Simulation summary

Q: What does optB86b-vdW give for Li4CoN2 (space group No. 71)?
A: The magnetic moment per atom is 0.26 Bohr magnetons per atom.

Task: estimate the WC result for CrSnS2 (space group No. 166) (↑↑ spin arrangement).
Answer: D(E) averaged from about 0.4 eV below to about 0.4 eV above EF 0.484 states/eV per atom, spin polarization P close to the Fermi level 71.00 % and maximum spin magnetic moment on a single atom 2.522 μ_B

Task: estimate the PET-OMat-S (machine-learned potential) result for NiTaNb2W4 (space group C2/m).
Answer: lowest zone-center optical phonon frequency (negative if imaginary) 77.36 1/cm

Q: What does LAK give for Cs2ScI5 (space group No. 123) (under uniaxial strain of -1.5% in the [001] direction) (remark: doubtful)?
A: The hole effective mass (harmonic mean over directions) is 0.896 m_0.

Task: estimate the PBEsol result for Fr9Bi2Sb (space group No. 71).
Answer: volume per atom 50.8 Å^3/atom

Q: What does r2SCAN+rVV10 give for Ba2AuO2F (space group No. 166) (remark: doubtful: it relaxed to a cell whose proportions differ from the given one's by over 8%)?
A: The volume per atom is 21.5 Å^3/atom.

Q: What does DSH give for C4S6 (space group No. 14)?
A: The calculated band gap is 2.82 eV.

Task: estimate the PBEsol result for Fe3Pt2 (space group No. 139).
Answer: density 14.41 g/cm³, average distance from each atom to its closest neighbor 2.489 Å, unit cell dimension a 2.823 Å, unit cell dimension c 16.13 Å and average distance from the Pt site to its 8 nearest neighbors 2.696 Å

Q: What does HSE06 give for Si2SO3 (space group No. 5) (C2 ordering, 38% unlike pairs)?
A: The volume per atom is 16.2 Å^3/atom.

Q: What does r2SCAN give for CdPb2Sn3Te5Se (space group No. 8)?
A: The density is 6.871 g/cm³, the average distance from each atom to its closest neighbor is 3.004 Å, the unit cell dimension a is 19.81 Å, the unit-cell edge length b is 4.457 Å, the unit cell dimension c is 8.949 Å and the angle β between the conventional lattice vectors a and c is 101.9 degrees.

Q: What does HSE06 give for CoGe4 (space group No. 152)?
A: The calculated band gap is 0.00 eV.

Q: What does HSE06 give for Sc5MnPd4 (space group P4/mmm) (spins ferromagnetic)?
A: The D(E) averaged from about 0.4 eV below to about 0.4 eV above EF is 0.521 states/eV per atom and the spin polarization P close to the Fermi level is -9.17 %.

Task: estimate the LDA result for rock-salt YN (space group No. 225) ([001]–[110] shear strain: +1.12%).
Answer: calculated band gap 0.00 eV
Experiment gives unstrained YN (Fm-3m) a band gap of 1.5 eV.

Q: What does r2SCAN give for a free-standing 2D crystal of InSe?
A: The electron affinity χ is 4.27 eV.

Q: What does LDA give for VPtGe (space group No. 11)?
A: The calculated band gap is 0.00 eV.

Task: estimate the PBEsol+DMFT result for CoCu2 (space group No. 164).
Answer: calculated band gap 0.00 eV

Q: What does LAK give for YAlO3 (space group No. 62) (+1% (100) biaxial strain)?
A: The effective mass of electrons is 1.78 m_0.

Q: What does r2SCAN give for Mo2Ni (space group No. 140) (+1.6% (001) biaxial strain)?
A: The out-of-plane strain normal to (001) is -1.518 %.

Q: What does OFR2 give for UHf2O6 (space group C2/m) (remark: doubtful: it includes the strain energy of another functional's geometry)?
A: The E_form is -3.51 eV/atom.

Q: What does PBEsol give for Rh5Al3 (space group No. 65) (-1% (010) biaxial strain)?
A: The D(E) averaged from about 0.2 eV below to about 0.2 eV above EF is 0.608 states/eV per atom, the E_strained − E_unstrained is 3.153 meV/atom and the mean in-plane normal stress in the tension-positive convention is -3.916 GPa.

Task: estimate the r2SCAN result for LiScSn2O6 (space group R3).
Answer: effective mass of electrons 0.42 m_0

Q: What does vdW-DF3-opt1 give for RuZn7 (space group No. 225)?
A: The D(E) averaged from about 0.2 eV below to about 0.2 eV above EF is 0.487 states/eV per atom.

Task: estimate the HSE06 result for Rb3RhH6 (space group No. 225).
Answer: volume per atom 16.6 Å^3/atom

Task: estimate the r2SCAN result for TiNiGe (space group No. 189).
Answer: unit cell dimension a 6.209 Å, unit cell dimension c 3.699 Å, density 7.230 g/cm³, average distance from each atom to its closest neighbor 2.460 Å, shortest Ni nearest-neighbour distance 2.375 Å and longest center-to-vertex distance in the Ni coordination polyhedron 2.941 Å
In the lab, TiNiGe (NiTiSi type, Pnma) shows a density of 7.11 g/cm³ (293 K, X-ray density, X-ray diffraction).

Q: What does DD-RSH-CAM give for ordered Cs2PbCl2I0.5Br1.5 (space group No. 38)?
A: The calculated minimum direct band gap is 4.304 eV and the median optical excitation energy is 9.273 eV.

Q: What does r2SCAN give for eta2-AlCu (space group No. 12) (+2.25% (001) biaxial strain)?
A: The calculated band gap is 0.00 eV.
Experimentally, unstrained AlCu (C2/m) has a band gap of 0 eV (metallic, no gap).

Q: What does r2SCAN give for Mo3RuIrPt (space group No. 38) (at 4 gigapascals)?
A: The longest center-to-vertex distance in the Pt coordination polyhedron is 2.830 Å and the volume strain εV is -1.274 %.

Q: What does RS-DDH give for GeBr4 (space group No. 121) (at 1.5 gigapascals)?
A: The calculated band gap is 5.27 eV.

Task: estimate the HLE16 result for C13H10N4Se5 (space group No. 5) (remark: doubtful: the cells may differ in a second way, such as a distortion that only some of them made, so their differences needn't come from the stated change).
Answer: calculated minimum direct band gap 0.809 eV

Task: estimate the HSE06 result for Ca2Ni4AgSn3 (space group No. 115).
Answer: E_form -0.31 eV/atom

Q: What does PBEsol+D3(BJ) give for BiAuF6 (space group No. 225)?
A: The calculated band gap is 0.00 eV.

Q: What does rev-vdW-DF2 give for montroydite (HgO) (under uniaxial strain of -1.5% in the [100] direction)?
A: The volume per atom is 16.6 Å^3/atom.
When unstrained HgO (Pnma) is measured, the volume is 16.07 Å³/atom (diffraction).